First-principles data

Crystal  Space group  System  Functional  Remark  Volume [Å³ per atom]  expt.
orthorhombic ScYbSb<sub>4</sub>  #38  -  PET-OMat-S (machine-learned potential)  -  25.7  -
PdNiSi2  Pmc21  -  PBEsol  -  13.2  -
tetragonal Pb<sub>3</sub>Si<sub>2</sub>C  #119  -  r²SCAN  -  26.0  -
Na4Ti3V2O12  P-3  -  PBE+U  -  11.4  -
L12 FeNi<sub>3</sub>  -  -  PBE  -  11.1  volume 11.14 Å³/atom (diffraction)
cubic HgY  #221  -  PET-OMat-S (machine-learned potential)  -  25.8  volume 24.96 Å³/atom (diffraction)
tetragonal Nb<sub>2</sub>Se<sub>5</sub>  #139  at 2 GPa  PBEsol  -  37.2  -
corundum-type titanium sesquioxide  -  -  PBEsol  -  10.2  volume 10.53 Å³/atom (diffraction)
Fe  Fm-3m  -  rev-vdW-DF2  doubtful  10.0  volume 11.58 Å³/atom (diffraction)
W2Mo2S5Se3  P3m1  +1.2% biaxial strain in the (0001) plane  r2SCAN+D3(BJ)  -  19.2  -
rock-salt calcium sulphide  #225  at 3 GPa  r²SCAN  -  22.2  CaS (Fm-3m) at ambient pressure: volume 23.03 Å³/atom (diffraction)
tetragonal Yb<sub>2</sub>SO  #123  +1% biaxial strain in the (001) plane  PBE  -  18.4  -
monoclinic Ga<sub>6</sub>ZnSiN<sub>8</sub>  #6  -  MACE-MPA-0+D3(BJ) (machine-learned potential)  -  11.2  -
tetragonal ordered W<sub>0.75</sub>Mo<sub>0.25</sub>O<sub>3</sub>  #107  -  PET-OMAD-S (machine-learned potential)  -  13.9  -
CaMoS2Cl  I-4m2  -3% uniaxial strain along [100]  LDA  -  22.5  -
hexagonal WHfN<sub>2</sub>  #187  +1.2% biaxial strain in the (0001) plane  r²SCAN  -  10.9  -